{"formula": "In3AlGeSiAs4", "sg": "Cm", "xc": "r2SCAN+rVV10", "ρ_calc [g/cm3]": 5.05, "decomposition energy ΔEd (compound minus competing phases) [meV atom⁻¹]": 48, "cohesive energy [eV per atom]": 3.57}
{"formula": "MgLaSb2", "sg": "Pbcm", "xc": "r2SCAN", "vF (rms) [10⁵ m/s]": 7.82, "a-axis plasma energy ħω_p [eV]": 0.82, "plasma frequency along the b axis [eV]": 1.29, "ωp (E ∥ c) [eV]": 5.01, "ωp,max/ωp,mid (r2SCAN)": 3.9}
{"formula": "Ir3Ga2S2", "sg": "R-3m", "xc": "r2SCAN+rVV10", "bulk modulus [GPa]": 155}
{"formula": "NbPbSr2O6", "sg": "P2_1/c", "xc": "r2SCAN", "ΔEf [eV per atom]": -2.62}
{"formula": "half-Heusler NiYSb", "xc": "r2SCAN", "net magnetization [μB per atom]": 0.00}
{"formula": "BeCuSi3As5", "sg": "P1", "xc": "DD-r2SCANH with spin-orbit coupling", "calculated bandgap energy [eV]": 1.20}
{"formula": "La3AuIn2", "sg": "P-3m1", "xc": "r2SCAN, for the best-conducting or the mean polarisation", "remark": "above a zero of ε1 at 4.11 eV that is too damped to count", "lowest plasmon excitation energy (polarization-averaged or polarized along the best-conducting direction) [eV]": 11.36}
{"formula": "rutile tin dioxide", "case": "temperature: 300", "xc": "HSE06", "κL along c at 300 K (HSE06, phonon BTE) [W m⁻¹ K⁻¹]": 61.30, "experiment": "thermal conductivity = 98 W/(m K) (along c, 300 K)"}